Calculated properties

- Ag2MgSiSe4 (Pc): HSE volume 25.4 Å³/atom
- Ca4Ni4Ge3 (Cmcm): r²SCAN density 4.82 g/cm³, energy above competing phases -9 meV/atom, cohesive energy 4.04 eV/atom, states at Fermi level 0.42 per eV per atom
- SrRh2O4 (Pmmn): the study of doping limits (r2SCAN, against HSE06's band edges) n-type doping limit below the conduction-band bottom 1.09 eV, p-type doping limit above the valence-band top -0.08 eV
- ScHfGe4 (Amm2): r²SCAN shear modulus 72 GPa, Young's modulus 175 GPa
- PbBi16O19(SO3)7 (P1): HSE formation energy -1.13 eV/atom
- Cu8PdB8C31N32 (P1): r²SCAN shear modulus 7 GPa, Young's modulus 22 GPa
- Th6MnHg2 (P-62m): r²SCAN volume 28.1 Å³/atom
- silicon monoselenide (Cmc21): rev-vdW-DF2 density 3.66 g/cm³, energy above competing phases 37 meV/atom
- Zn2SiSe4 (I-42m): r2SCAN+rVV10 formation energy -0.68 eV/atom
- Cu2Al2TeSe3 (C2): r²SCAN net magnetic moment 0.00 μB/atom
- MnP-type chromium phosphide, spin polarisation off: r²SCAN density 5.76 g/cm³, cohesive energy 3.87 eV/atom, states at Fermi level 0.652 per eV per atom; vs experiment: CrP (Pnma): density 5.484 g/cm³ (X-ray)
- Nb3Cr3C (Fd-3m): r²SCAN net magnetic moment 0.00 μB/atom
- ZnIn2SnO6 (Ibca), gap: HSE06, wavelength: 589, thickness: 500: r2SCAN with independent particles and HSE06's gap, at long wavelengths long-wave refractive index by independent particles 1.96, long-wave birefringence by independent particles 0.005
- Li4Ni3Sn3Nb2O16 (Cm): r2SCAN+U largest atomic moment 1.67 μB, magnetisation 0.00 T, lead of parallel spins over the best other order -3 meV per magnetic atom
- (101) KPrMo2O8 surface (I-4): r²SCAN surface energy 0.69 J/m2
- (111) PdF2-type magnesium fluoride surface: r²SCAN ionization energy 9.41 eV
- PdTeSe (P3m1): r2SCAN+rVV10 formation energy -0.34 eV/atom
- In3MoO7 (P21): r2SCAN+U formation energy -1.88 eV/atom
- Heusler MgNi2In (Fm-3m): r²SCAN volume 14.3 Å³/atom
- chalcopyrite BeGeAs2, temperature: 300, carriers: electrons, doping: 19: AMSET in r2SCAN with spin-orbit coupling mobility of electrons at 300 K by AMSET 651 cm²/(V s), Seebeck coefficient with 10¹⁹ electrons per cm³ at 300 K by AMSET -258 μV/K, peak power factor with electrons at 300 K by AMSET 29.1 μW/(cm K²)
- (11-20) ZnAlAsSe surface (R3m): RPBE adsorption energy of O by RPBE 0.20 eV, adsorption energy of CO by RPBE -0.33 eV, adsorption energy of O less that of CO by RPBE 0.53 eV
- cuprite (cuprous oxide), (111) facet: r²SCAN ionization energy 5.01 eV; vs experiment: ionisation energy 5.78 eV ((111) face, 90 K, 6 eV laser photoemission)
- Ca4N2HI (R-3m): HSE theoretical least direct gap 3.25 eV
- K2SrNb6Cl18 (R-3): HSE net magnetic moment 0.00 μB/atom
- Sc4HfN5 (Immm), chlorine at an interstitial site (Cl(i)): r²SCAN change of the cell's net moment with one Cl atom added 0.00 μB
- PrNiGe3 (Cmmm): r²SCAN shear modulus 71 GPa, Young's modulus 173 GPa
- TiTa5 (P21/m): r²SCAN volume 17.9 Å³/atom
- Ca3SnTe4 (R-3m): r²SCAN density 4.76 g/cm³, energy above competing phases 25 meV/atom, cohesive energy 3.81 eV/atom
- TaSe4 (P4/mcc): r2SCAN+rVV10 volume 22.4 Å³/atom
- Ti4Al3C6 (P63/mmc): r²SCAN bulk modulus 219 GPa
- (130) YRhAg surface (Cmcm): r²SCAN work function 3.82 eV
- PbMg8Cd7O16 (P-1): r²SCAN electronic permittivity by r2SCAN 4.43